Calculated properties

formula & symmetry & case & method & calculated direct band gap [eV] & experiment \\
\hline
ZrTi2O6 & C2 & - & LDA & 3.731 & - \\
W2Mo2S3Te5 & Pm & - & rev-vdW-DF2 & 0.335 & - \\
GaScO3 & Cm & using the GaAlO3 cell parameters & r2SCAN & 3.742 & - \\
AlBP2 & R3m & - & PBE+D3 & 1.556 & - \\
Cs2TlBiCl6 & Fm-3m & - & HSE06@PBE & 2.821 & - \\
PbTiO3 & Amm2 & on the lattice of PbZrO3 & B3LYP & 4.407 & - \\
Al5AsSb4 & R3m & under biaxial strain of +1% in the (0001) plane & PBE+D4 & 0.396 & - \\
Cd5S3Se2 & R3m & - & B3LYP & 1.994 & - \\
GeHf3O8 & C2 & - & vdW-DF-cx & 4.332 & - \\
La3LuO6 & R-3 & - & HSE06 & 5.444 & - \\
Ga3AlSb4 & Cm & under biaxial strain of +1.2% in the (001) plane & r2SCAN & 0.466 & - \\
BaSrTi2O6 & Amm2 & +3% [010] uniaxial strain & HSE06 & 3.483 & BaSrTi2O6 (alloy, Pm-3m): smallest direct gap 3.96 eV (film, optical transmittance) \\
ScAgBr4 & P2/m & - & r2SCAN+rVV10 & 1.661 & - \\
Ge5SnN8 & Pm & under biaxial strain of -1% in the (100) plane & HSE06 & 2.787 & - \\
Zn2GeSiN4 & P2_1 & +4.5% [001]/[010] shear strain & HSE06@PBE & 4.093 & - \\
LaYSc2O6 & P-3m1 & under biaxial strain of -1.5% in the (0001) plane & RPBE & 3.301 & - \\